{"formula": "FeV2O4", "sg": "Fd-3m, cubic", "xc": "r²SCAN+U", "magnetization M [μB per atom]": 0.00, "experiment": "saturation moment per atom 0.279 μB (spinel)"}
{"formula": "Nb3Ir5", "sg": "P4/mmm", "xc": "DFT-r2SCAN", "magnetization M [μB per atom]": 0.00}
{"formula": "Ni5Ge3(0001) surface", "sg": "R-3m, rhombohedral", "case": "no spin", "xc": "DFT-r2SCAN", "work function Φ [eV]": 4.76}
{"formula": "palladium(II) selenide (PdSe)", "sg": "P42/m, tetragonal", "xc": "DFT-r2SCAN", "volume per atom [Å3/atom]": 20.1, "experiment": "PdSe (P42/mbc): volume 19.50 Å³/atom (153 K, diffraction)"}
{"formula": "BaAg2GeS4(001) surface", "sg": "I-42m, tetragonal", "xc": "DFT-r2SCAN", "VBM depth below vacuum [eV]": 5.27}
{"formula": "NaNi2CoO4(001) surface", "sg": "P21/m, monoclinic", "xc": "DFT-r2SCAN", "remark": "on (001), next to Co and O", "dissociative adsorption barrier of gas-phase H2 (r2SCAN) [eV]": 0.39, "H2 dissociated-state energy with the fragments next to each other (r2SCAN meta-GGA) [eV]": -0.04, "TS energy for H2 bond scission calculated with the r2SCAN meta-GGA [eV]": 0.39}
{"formula": "TaBe2C2", "sg": "P-3m1, trigonal", "case": "compare: mixture", "xc": "PBEsol against the same mixture relaxed again", "PBEsol decomposition energy ΔE_decomp (compound minus competing-phase mixture) [meV/atom]": 52}
{"formula": "BiIn2O3F3", "sg": "Pbcm, orthorhombic", "xc": "r²SCAN+rVV10", "E_f [eV/atom]": -2.22}